First-principles data

With PBE+U, we obtain for Eu10Ru6Zn3Al in R3 a net magnetic moment μ of 3.49 μ_B/atom.

With PBE, we obtain for zinc-blende SiGe a bulk modulus of 74 GPa.

Calculations on Ni2CoPd in No. 216 with PBE yield a net magnetic moment μ of 0.88 μ_B/atom.

With r2SCAN+rVV10, we obtain for SnPBr in No. 156 (on the lattice of SnAsBr) a theoretical minimum vertical band gap of 1.227 eV.

With PET-OMat-S (machine-learned potential), we obtain for Co2OS in No. 160 (remark: doubtful: it relaxed to a cell whose proportions differ from the given one's by over 8%) a frequency of the lowest Γ-point optical mode (negative values denote imaginary frequencies) of 125.5 cm-1.

With MACE-MPA-0+D3(BJ) (machine-learned potential), we obtain for HfGeSi2O8 in No. 119 (+1.6% biaxial strain in the (001) plane) a strain energy E_s of 6.098 meV/atom and an average in-plane stress (σ_xx + σ_yy)/2 (tensile > 0) of 5.770 GPa.

With PBE, we obtain for InBN2 in No. 156 a V/N of 10.9 A^3/atom.

With r2SCAN, we obtain for rock-salt GaTe an electronic DOS in a window of about ±0.2 eV centered on the Fermi energy of 0.387 states/eV per atom.

Calculations on half-Heusler ScAuSn in F-43m (-1.5% uniaxial strain along [001]) with CHGNet 0.3.0+D3(BJ) (machine-learned potential) yield a frequency of the lowest Γ-point optical mode (negative values denote imaginary frequencies) of 101.5 cm-1.

Calculations on Ru2Ca2N3F3 in No. 42 (on the lattice of Sr2Ru2N3F3) with AM05 yield a theoretical bandgap energy of 0.00 eV.

Calculations on ferruccite (NaBF4) in Cmcm (+1% biaxial strain in the (001) plane) with PET-OMat-S (machine-learned potential) yield a V/N of 12.8 A^3/atom. Experimentally, unstrained NaBF4 (Cmcm) has a volume of 12.11 Å³/atom (diffraction).

With LDA, we obtain for CdNiPt2 in No. 12 (-0.5% biaxial strain in the (010) plane) a V/N of 14.4 A^3/atom.

Calculations on ScGaN2 in No. 156 (on the lattice of GaAlN2) with PBE yield a theoretical bandgap energy of 3.02 eV.

Calculations on TaNbO5 in Cm with MACE-MPA-0+D3(BJ) (machine-learned potential) yield a V/N of 14.3 A^3/atom.

Calculations on Pt8Ge3Si5 in No. 6 with PBE yield a shortest Si–X distance (X in the first shell) of 2.410 angstrom and a maximum distance from Si to its first-shell neighbors of 2.959 angstrom.

With PBE+U, we obtain for CrVSr2O5 in No. 46 a largest single-site spin moment (m_max) of 2.920 μB.